Calculated properties

MgCr5S8 [F-43m]
functional: HSEsol
highest spin magnetic moment among all atomic sites: 3.667 μ_B

orthorhombic BaCu3O4 [Cmmm, no. 65], -0.75% uniaxial strain along [100]
functional: HSE
remark: doubtful
highest spin magnetic moment among all atomic sites: 0.647 μ_B

tetragonal Cu4O3 [I41/amd, no. 141], -1.5% uniaxial strain along [100]
functional: HSE
highest spin magnetic moment among all atomic sites: 0.726 μ_B
experiment: unstrained Cu4O3 (I41/amd): ordered moment = 0.46 μB (single crystal, for Cu, single-crystal neutron diffraction)

hexagonal CsVCl3 [P63/mmc]
functional: GGA-PBEsol
highest spin magnetic moment among all atomic sites: 1.727 μ_B
experiment: ordered moment = 1.97 μB (CsNiCl3 type, for V)

monoclinic NaCrHfTe4 [Cm, no. 8], spins alternating (010) planes
functional: HSE
highest spin magnetic moment among all atomic sites: 3.435 μ_B

Sr2NiSeO6 [I4/m]
functional: GGA-PBEsol
remark: not the ground state
highest spin magnetic moment among all atomic sites: 1.460 μ_B

monoclinic nickel tungstate [P2/c, no. 13], +1% biaxial strain in the (010) plane
functional: r²SCAN
highest spin magnetic moment among all atomic sites: 1.670 μ_B
median optical excitation energy: 5.748 eV
ΔE vs. the undeformed cell: 1.726 meV per atom
direction-averaged in-plane stress σ_ip (positive for tension): 2.862 GPa
experiment: NiWO4 (P2/c): ordered moment = 2.25 μB (for Ni, by neutron diffraction, on a single crystal)

rhombohedral NaTbO2 [R-3m, no. 166]
functional: r²SCAN
highest spin magnetic moment among all atomic sites: 5.811 μ_B